DFT results

MACE-MPA-0 (machine-learned potential) predicts that trigonal MoZrN₂ (#164) has a shear modulus (Hill average) of 110.0 GPa, a Young's modulus (Hill average) of 291.2 GPa, an elastic constant C11 of 376.3 GPa, an elastic constant C12 of 178.9 GPa, an elastic constant C13 of 224.7 GPa and an elastic constant C33 of 501.1 GPa.

GFN1-xTB (tight binding) predicts that monoclinic BAl₅P₆ (#8) has a shear modulus (Hill average) of 38.40 GPa, a Young's modulus (Hill average) of 98.99 GPa, a Poisson's ratio (Hill average) of 0.289, a Vickers hardness (empirical estimate) of 5.799 GPa, a longitudinal speed of sound in a polycrystal of 7.481 km/s and a transverse speed of sound in a polycrystal of 4.076 km/s.

MACE-MPA-0 (machine-learned potential) gives TiO2 (P3221) a shear modulus (Hill average) of 15.86 GPa, a Young's modulus (Hill average) of 41.23 GPa, an elastic constant C11 of 57.13 GPa, an elastic constant C12 of 21.31 GPa, an elastic constant C13 of 23.48 GPa and an elastic constant C33 of 58.40 GPa. Measurements on TiO2 (P42/mnm) find a shear modulus of 111.6 GPa (Hill average of measured elastic constants). Measurements on TiO2 (rutile, P42/mnm) find a Young's modulus of 290 GPa.

PET-OMat-S (machine-learned potential) predicts that orthorhombic NbHfSi₄ (#22) has a shear modulus (Hill average) of 106.3 GPa and a Young's modulus (Hill average) of 257.9 GPa.

PBEsol gives Al4P2AsSb (Cm) (on the lattice of Ga4P2AsSb) a shear modulus (Hill average) of 38.86 GPa, a Young's modulus (Hill average) of 99.70 GPa, a Poisson's ratio (Hill average) of 0.283, a longitudinal speed of sound in a polycrystal of 6.189 km/s and a transverse speed of sound in a polycrystal of 3.405 km/s.

SevenNet-0 (machine-learned potential) gives rhombohedral La₂RuBiO₆ (#146) a shear modulus (Hill average) of 19.00 GPa, a Young's modulus (Hill average) of 53.20 GPa, an elastic constant C11 of 165.6 GPa, an elastic constant C12 of 125.8 GPa, an elastic constant C13 of 80.07 GPa and an elastic constant C33 of 70.91 GPa.

MACE-MPA-0 (machine-learned potential) predicts that FeCoMn2 (Fm-3m) has a shear modulus (Hill average) of 89.09 GPa, a Young's modulus (Hill average) of 223.1 GPa, an elastic constant C11 of 209.4 GPa, an elastic constant C12 of 120.2 GPa, an elastic constant C44 of 141.1 GPa and a Poisson's ratio (Hill average) of 0.252.

EAM (force field) predicts that CuAl3 (P4/mmm) has a shear modulus (Hill average) of 61.00 GPa, a Young's modulus (Hill average) of 161.2 GPa, an energy relative to the C2/m structure of -33.44 meV/atom, a Poisson's ratio (Hill average) of 0.321, a longitudinal speed of sound in a polycrystal of 7.365 km/s and a transverse speed of sound in a polycrystal of 3.781 km/s.